Calculated properties

Ta4CuAu2 in Cmmm, no. 65 by HSE06 -> average volume per atom 16.8 Å3/atom
MnFeCo6B4 in Amm2 by HSE06 -> average volume per atom 9.1 Å3/atom
Pb4SSe2Te in R3m by mBEEF -> average volume per atom 29.9 Å3/atom
rhombohedral lanthanum orthoferrite, uniaxial strain ε = -3% along [0001] by PBEsol (remark: doubtful) -> average volume per atom 11.0 Å3/atom [observed: unstrained LaFeO3 (Pnma): volume 12.11 Å³/atom (diffraction)]
LaSe2 in C2/m by PET-OMAD-S (machine-learned potential) -> average volume per atom 28.9 Å3/atom
SrMgO2 in P4/mmm by MACE-MPA-0 (machine-learned potential) -> average volume per atom 14.4 Å3/atom
Sn2HfSiO6 in R3, no. 146, under biaxial strain of -3% in the (0001) plane by r²SCAN+rVV10 -> average volume per atom 14.6 Å3/atom
CdIn2SiN4 in I-42m, no. 121 by MACE-MPA-0 (machine-learned potential) -> average volume per atom 14.0 Å3/atom
Sr2PtZn in R3m, no. 160 by MACE-MPA-0 (machine-learned potential) -> average volume per atom 33.5 Å3/atom
1T-titanium diselenide, uniaxial strain ε = +3.6% along [11-20] by vdW-DF3-opt2 -> average volume per atom 21.8 Å3/atom [observed: unstrained TiSe2 (P-3m1): volume 21.80 Å³/atom (diffraction)]
BaGa in Imma by PET-OMat-S (machine-learned potential) (remark: doubtful: it relaxed to a cell whose proportions differ from the given one's by over 8%) -> average volume per atom 32.3 Å3/atom
ZrAgPdAu in Pmmm, no. 47 by HSE06 -> average volume per atom 18.0 Å3/atom